1. CoAl3 (Pm-3m), +2.4% uniaxial strain along [111]: GGA-PBEsol volume per atom 13.5 Å3/atom
2. ordered Ga₀.₅Al₀.₅As (P3m1), -1.6% biaxial strain in the (0001) plane: PET-OMat-S (machine-learned potential) volume per atom 23.1 Å3/atom
3. Ga₁₂P₆As₃BiSb₂ (P1): GGA-PBEsol volume per atom 22.9 Å3/atom
4. ordered Ca₀.₅Sr₀.₅Hf₀.₅Zr₀.₅O₃ (F-43m): DFT-LDA volume per atom 13.5 Å3/atom
5. FeGa₂Al₄ (Cmcm): GGA-PBE volume per atom 15.4 Å3/atom
6. zinc-blende aluminum monophosphide, +2.4% uniaxial strain along [110]: GGA-PBE volume per atom 21.1 Å3/atom
7. Ga₂NP (Cm), +1% uniaxial strain along [100]: GGA-PBEsol volume per atom 15.4 Å3/atom
8. TiRuIrAl (P4mm), at 9 GPa: GGA-PBEsol volume per atom 13.4 Å3/atom
9. WSeS (tungsten sulfide selenide) (P-6m2), -1.2% biaxial strain in the (0001) plane: PBE+D3(BJ) volume per atom 18.2 Å3/atom
10. Mn2STe (Cm): GGA-PBEsol volume per atom 21.4 Å3/atom
11. La₂Mn₂I (P-6m2): GGA-PBEsol volume per atom 24.4 Å3/atom
12. HfMoSe₄ (P4/mmm): PBE+rVV10L volume per atom 21.8 Å3/atom
13. HfSnS₃O (Cm), +2.4% uniaxial strain along [010]: r²SCAN volume per atom 21.2 Å3/atom
14. vacancy-ordered double perovskite dicesium tin hexaiodide, +2% uniaxial strain along [001]: PET-OMAD-S (machine-learned potential) volume per atom 43.0 Å3/atom [measured: unstrained Cs2SnI6 (Fm-3m): volume 43.67 Å³/atom (293 K, diffraction)]
15. ordered Ge₁.₅Si₁.₅N₄ (Imm2), -4.5% uniaxial strain along [100]: GGA-PBE volume per atom 9.1 Å3/atom
16. ordered Hf₀.₅Zr₀.₅WMo (Imm2), +1.5% biaxial strain in the (001) plane: vdW-DF-C09 volume per atom 18.2 Å3/atom